Calculated properties

At the DFT (r2SCAN) level, ZrTi4N4 (No. 87) shows a calculated band gap of 0.00 eV. According to r2SCAN+U+rVV10, perovskite KVF3 (No. 221) has a calculated band gap of 2.71 eV. According to r2SCAN+U, LuCrF6 (Imma) has a calculated band gap of 3.79 eV. At the r2SCAN+rVV10 level, EuCuSn (No. 194) shows a calculated band gap of 0.00 eV. At the DFT (r2SCAN) level, Li2MgHfO4 (No. 119) shows a calculated band gap of 4.18 eV. According to hybrid DFT (HSE06), Zn2Hf5O11F2 (No. 1) has a calculated band gap of 5.55 eV. At the hybrid DFT (HSE06) level, Ca2MgN2 (I4/mmm) shows a calculated band gap of 0.37 eV. According to r2SCAN+rVV10, Pb2PtI6 (No. 12) has a calculated band gap of 1.17 eV. According to hybrid DFT (HSE06), K2Pt3Se4 (Fmmm) has a calculated band gap of 1.74 eV. According to DFT-PBEsol, Ag5Pb2O6 (No. 12) has a calculated band gap of 0.00 eV. Experiment gives Ag5Pb2O6 (P-31m) a band gap of 0 eV (a metal, no gap). At the hybrid DFT (HSE06) level, Sr2ZrSnO6 (No. 14) shows a calculated band gap of 5.93 eV. At the r2SCAN0 level, Rb3LaBr6 (No. 148) shows a calculated band gap of 6.82 eV. At the DD-r2SCANH level, ScAlF6 (No. 225) shows a calculated band gap of 13.88 eV. At the r2SCAN+U level, NiSiF6 (R-3) shows a calculated band gap of 5.24 eV. At the hybrid DFT (HSE06) level, Li2Cr2Si2O11 (No. 1) shows a calculated band gap of 4.06 eV. At the hybrid DFT (HSE06) level, TlCuZrSe3 (No. 63) shows a calculated band gap of 1.08 eV. At the hybrid DFT (HSE06) level, HeAlF3 (No. 221) shows a calculated band gap of 11.24 eV. At the DFT (r2SCAN) level, Ba2TiSi2O8 (P4bm) shows a calculated band gap of 4.39 eV. According to DFT (r2SCAN), CsRb2UF7 (No. 127) has a calculated band gap of 1.27 eV. According to hybrid DFT (HSE06), RbMnBi (No. 129) has a calculated band gap of 1.08 eV. According to DFT (r2SCAN), Li2SiAs2 (No. 115) has a calculated band gap of 0.18 eV. At the HSEsol level, Cs2CaCl4 (No. 139) shows a calculated band gap of 6.42 eV. At the DFT (r2SCAN) level, TeO3 (No. 74) shows a calculated band gap of 1.19 eV. As measured, TeO3 (VF3-type rhombohedral (phase I, beta-TeO3), R-3c) has a band gap of 3.25 eV (powder). At the DD-r2SCANH with spin-orbit coupling level, Li2SrSiO4 (I-42m) shows a calculated band gap of 8.96 eV. At the hybrid DFT (HSE06) level, SrAl2P2 (P63/mmc) shows a calculated band gap of 0.69 eV. According to hybrid DFT (HSE06), BaTe3 (No. 113) has a calculated band gap of 1.52 eV. At the r2SCAN+rVV10 level, LiMnGeF7 (P2) shows a calculated band gap of 1.97 eV. According to r2SCAN+U, Cs2AgNiF6 (Cmmm) has a calculated band gap of 0.53 eV. According to hybrid DFT (HSE06), half-Heusler LiCdP (No. 216) has a calculated band gap of 1.46 eV. When it is measured, the band gap is 1.3 eV (half-Heusler). According to DFT (r2SCAN), SrCaPb (F-43m) has a calculated band gap of 0.86 eV. According to hybrid DFT (HSE06), Rb2Zn3TeS3 (Cc) has a calculated band gap of 3.48 eV. At the hybrid DFT (HSE06) level, HfO(OH)Cl (No. 11) shows a calculated band gap of 5.65 eV.